When MnCu2Ga [Fm-3m] is calculated with DFT-HSE06, the theoretical bandgap energy is 0.0 eV. We ran DFT-HSE06 on an I atom occupying a S lattice site (IS) (site 3 of 8) in Cd5Hg3S8 [P3m1, trigonal] (1-in-24 replacement) and found that its theoretical HOMO-LUMO gap is 0.000 eV. When a neutral Ge vacancy (site 4 of 8) in Ge2Si [Cm] (72-atom cell, Ge-rich) is calculated with MS-PBEl (remark: doubtful: it includes the strain energy of another functional's geometry), the defect formation energy is 2.9 eV. When LiAgAl2Sn2Se8 [Imm2] is calculated with DFT-PBEsol, the volume per atom is 23 Å³/atom. When a Ge atom occupying a Ga lattice site (GeGa) (site 2 of 2) in InGa3As4 [I-42m, tetragonal] (1-in-12 replacement) is calculated with DFT-r2SCAN, the unit-cell edge length a is 5.811 Å, the lattice parameter c is 11.54 Å, the average bond length at the dopant site (4 nearest neighbors) is 2.489 Å and the change in average atomic volume is 1.163 %. When AgAl3 [P4/nmm] is calculated with PET-OMAD-S (machine-learned potential), the formation energy from the elements is 0.0 eV/atom. When Cs2IrCl4Br2 [I4/mmm, tetragonal] is calculated with DFT-PBEsol, the volume per atom is 30 Å³/atom. When a P atom occupying a Te lattice site (PTe) (next to 5 Pb and 1 Sn) in Pb3Sn2HgTe6 [Pm, monoclinic] (1-in-12 replacement) is calculated with DFT-HSE06 (remark: doubtful: it includes the strain energy of another functional's geometry), the energy of substitution is 1.4 eV. When the (0001) Fe3Al surface [P63/mmc, hexagonal] (10.3 Å thick film) is calculated with BLYP, the mean density of states in a window of roughly ±0.2 eV centred on E_F is 0.861 states/eV per atom, the spin polarisation near the Fermi level is -45.77 % and the largest on-site spin moment is 2.394 μ_B. We ran r²SCAN+D3(BJ)-ATM on a sheet of CaOCl [C2/m] (1 layer) and found that its formation energy from the elements is -2.5 eV/atom. When the (11-20) Hf4BiAsP2 surface [P-6m2, hexagonal] (9.3 Å thick film) is calculated with DFT (LDA), the theoretical bandgap energy is 0.0 eV. When La2Ni3GaGe4 [P-4m2, tetragonal] is calculated with DFT-PBEsol, the mean density of states in a window of roughly ±0.4 eV centred on E_F is 0.434 states/eV per atom. When a neutral vacancy on the N sublattice (VN) (next to 4 Nb and 2 Ti) in Ti2NbCN2 [I4mm, tetragonal] (54-atom supercell, elemental reference states) is calculated with DFT-PBEsol, the defect formation energy is 2.4 eV. When an ultrathin sheet of CrAlSe3 [P21/m, monoclinic] (1 monolayer) is calculated with rVV10, the directionally averaged hole effective mass (harmonic mean) is 0.857 m0 and the largest on-site spin moment is 2.937 μ_B. When the (11-20) La6Co2Pd surface [P-31m, trigonal] (3.5 Å thick film) is calculated with DFT-HSE06, the theoretical bandgap energy is 0.0 eV. We ran WC on the (010) SrLaCuSe3 surface [P21/m, monoclinic] (10.3 Å thick film) and found that its electron affinity is 3.7 eV. We ran DFT-PBEsol on SrNiSiN [P4/nmm] and found that its volume per atom is 15 Å³/atom. When Ti2Au [I4/mmm] is calculated with DFT-HSE06, the theoretical bandgap energy is 0.0 eV. We ran DFT-PBEsol on the (110) ZrTiPdIn surface [P4mm, tetragonal] (12.8 Å thick film) and found that its mean density of states in a window of roughly ±0.2 eV centred on E_F is 0.970 states/eV per atom. We ran DFT-r2SCAN on the (100) Ba2GaAsP surface [Pmmn, orthorhombic] (8.6 Å thick film) and found that its E_surf is 0.3 J m-2. When the (001) V surface [Pm-3n, cubic] (4.1 Å thick film) is calculated with DFT-r2SCAN, the E_surf is 2.9 J m-2. In experiments on V (bcc, Im-3m), the mean surface energy is 2.5 J/m². We ran DFT-HSE06 on ilmenite-type CaSnO3 and found that its volume per atom is 13 Å³/atom. In the lab, CaSnO3 (R-3) shows a volume of 13.29 Å³/atom (diffraction). When Pb3SSe2 [P-3m1] is calculated with optB86b-vdW, the theoretical bandgap energy is 0.4 eV. When TlCrO2Cl2 [Pmm2] is calculated with rVV10, the shear modulus (VRH average) is 18.50 GPa, the Young's modulus E in the Hill approximation is 47.94 GPa, the largest on-site spin moment is 2.523 μ_B and the Voigt-Reuss-Hill Poisson ratio ν_VRH is 0.295. When the (110) TiNbMoAl surface [P4mm, tetragonal] (9.2 Å thick film) is calculated with r²SCAN+D3(BJ)-ATM+SOC, the E_surf is 2.5 J m-2. When an Au atom occupying a Pt lattice site (AuPt) in RhPt2ZnO6 [Cmmm, orthorhombic] (1-in-6 replacement) is calculated with DFT-PBEsol, the mean density of states in a window of roughly ±0.4 eV centred on E_F is 0.327 states/eV per atom and the spin polarisation near the Fermi level is -1.56 %. We ran DFT-HSE06 on the (100) surface of Rb3Cd2Cl7 [I4/mmm] (7.8 Å film) and found that its mean nearest-neighbour distance is 2.776 Å, its film thickness measured between the outermost atomic centers is 7.209 Å and its shortest interatomic contact is 2.538 Å. We ran DFT (LDA) on SrCa4Ag2 [P21/m, monoclinic] and found that its theoretical bandgap energy is 0.0 eV. We ran r²SCAN+rVV10 on Ag3PS4 [Pmn21, orthorhombic] and found that its theoretical largest energy gap near the Fermi level is 1.601 eV and its theoretical HOMO-LUMO gap is 1.601 eV. Experimentally, it has a band gap of 2.43 eV (powder, diffuse reflectance). We ran DFT-HSE06 on a neutral Zr-on-Sn antisite (6-fold site) in ZrCuSn [P31m] (27-atom cell, from the pure elements) (remark: doubtful: it includes the strain energy of another functional's geometry) and found that its defect formation energy is 2.4 eV. We ran DFT-r2SCAN on LaCu2Zn4 [I4/mmm, tetragonal] and found that its mean density of states in a window of roughly ±0.4 eV centred on E_F is 0.292 states/eV per atom. We ran DFT-r2SCAN on a (001) film of Mo2Pd3 (about 10 Å thick ({100} on the underlying cubic axes)) and found that its vacuum work function is 4.2 eV.